DFT results

Formula; Space group; Case; Functional; Remark; Result; experiment
rhombohedral IrAgCuBr6; R3, rhombohedral; (0001) biaxial strain, ε = +1.2%; r2SCAN+D3(BJ); -; "density of states within about 0.2 eV of the Fermi level 0.696 states/eV per atom; spin polarisation near the Fermi level -75.51 %; largest spin moment on one atom 0.381 μB; energy relative to the unstrained cell 1.805 meV/atom; mean in-plane stress, positive in tension 0.957 GPa"; -
cubic Zn2AgLa; Fm-3m, cubic; constrained to the ZrAgZn2 lattice; r2SCAN meta-GGA; -; "reflectance at 589 nm 55.87 %; refractive index at 589 nm 3.254; extinction coefficient at 589 nm 3.376; refractive index at 193 nm 2.314; extinction coefficient at 193 nm 1.925"; -
monoclinic BiSnPdSb; Pm, monoclinic; -; HSE06 hybrid DFT; doubtful: it includes the strain energy of another functional's geometry; formation energy 0.0 eV/atom; -
rhombohedral K3TeO3F3; R3, rhombohedral; (0001) biaxial strain, ε = +3%; HSE06 hybrid DFT; -; volume 18 Å³/atom; -
orthorhombic Pt2Ag6Mn; Immm, orthorhombic; spin-unpolarized; r2SCAN meta-GGA; doubtful: it includes the strain energy of another functional's geometry; energy relative to the ferromagnetic start 3534 meV per Mn atom; -
cubic CdCoMn2; F-43m, cubic; -; SevenNet-0 (machine-learned potential); not the ground state; formation energy 0.3 eV/atom; -
HfZrMo2Si2; Pmn21; -; DFT (PBEsol); -; "density of states within about 0.4 eV of the Fermi level 0.463 states/eV per atom; shear modulus (Hill average) 107.5 GPa; Young's modulus (Hill average) 272.6 GPa; Poisson's ratio (Hill average) 0.268; longitudinal speed of sound in a polycrystal 6.216 km/s; transverse speed of sound in a polycrystal 3.501 km/s"; -
Sr2ZrSnO6; Pmm2; -; DFT (PBEsol); -; formation energy -2.8 eV/atom; -
WTiO4; I41md; +0.8% biaxial strain in the (001) plane; MVS; doubtful: the average over energy may be far from the value at the Fermi level itself, and can even change the other way; density of states within about 0.4 eV of the Fermi level 0.502 states/eV per atom; -
hexagonal CoReSi; P-62m, hexagonal; -; MACE-MPA-0 (machine-learned potential); -; formation energy -0.3 eV/atom; -
orthorhombic Ir2Ti; Pnma, orthorhombic; -; DFT (PBEsol); -; formation energy -0.7 eV/atom; -
monoclinic C3Si7; Cm, monoclinic; (001) biaxial strain, ε = +2.4%; v2-sregTM; -; density of states within about 0.2 eV of the Fermi level 0.095 states/eV per atom; -
Na4Co7O16; P21; -; r2SCAN meta-GGA; doubtful: the gap is so narrow that the bands may be inverted; hole mass (harmonic mean over directions) 5.257 m_e; -
Zr4SnC2Sb; P-6m2; -; HSE06 hybrid DFT; doubtful: it includes the strain energy of another functional's geometry; formation energy -0.9 eV/atom; -
rhombohedral AgSbTe2; -; -; DFT (PBEsol); -; volume 27 Å³/atom; AgSbTe2 (P4/mmm): volume = 27.91 Å³/atom (293 K, diffraction)
tetragonal Cs2SF2Br4; I4/mmm, tetragonal; -; DD-r2SCANH; -; calculated smallest direct gap 3.632 eV; -